When the Ba-Rh-Pb compound BaRh3Pb2 (space group P6/mmm) is calculated with r²SCAN, the density is 10.71 g/cm³, the cohesive energy is 4.31 eV/atom and the states at Fermi level is 0.38 per eV per atom.
When natrochalcite NaCu2H3S2O10 is calculated with r²SCAN, the density is 3.52 g/cm³, the energy above competing phases is -7 meV/atom and the cohesive energy is 4.12 eV/atom. Experimentally, it has a density of 3.49 g/cm³ (natrochalcite).
We ran r2SCAN+U on KCoIO6 (space group P312) and found that its volume is 14 Å³ per atom.
We ran r²SCAN on CoCl2·2H2O (space group Cmce) and found that its density is 2.65 g/cm³, its energy above competing phases is 21 meV/atom and its cohesive energy is 3.51 eV/atom. In experiments on CoCl2(H2O)2 (monoclinic, C2/m), the density is 2.477 g/cm³.
When WF5 (space group C2/c) is calculated with r2SCAN+U+rVV10, the energy of formation is -2.7 eV per atom. When WF5 (C2/m) is measured, the formation enthalpy is -1457 kJ/mol (alkaline hydrolysis calorimetry).
When Mn3(BO3)2 (space group Pnnm) is calculated with HSE06, the theoretical least direct gap is 4.26 eV and the density is 4.08 g/cm³. Measurements on it find a density of 4.09 g/cm³ (jimboite, calculated from X-ray cell).
We ran r²SCAN on KNi3P2 (potassium nickel phosphide) (space group P63/mmc) and found that its density is 4.82 g/cm³, its energy above competing phases is 48 meV/atom, its cohesive energy is 4.10 eV/atom and its states at Fermi level is 0.31 per eV per atom.
When EuCoO2 (europium cobalt oxide) (space group P4/mmm) is calculated with r²SCAN, the net moment is 1.2 μB per atom.
When K2BiCl6 (space group P21/c) is calculated with r²SCAN, the largest atomic moment is 0.13 μB.
When SrMn2H6 (space group Fd-3m) is calculated with r²SCAN, the energy of formation is -0.2 eV per atom.
We ran r²SCAN on Fe2OCl4 (space group C2/m) and found that its energy above competing phases is 53 meV/atom.
We ran r²SCAN on VTc3Ru2Rh2 (space group Pmm2) and found that its net moment is 0.0 μB per atom.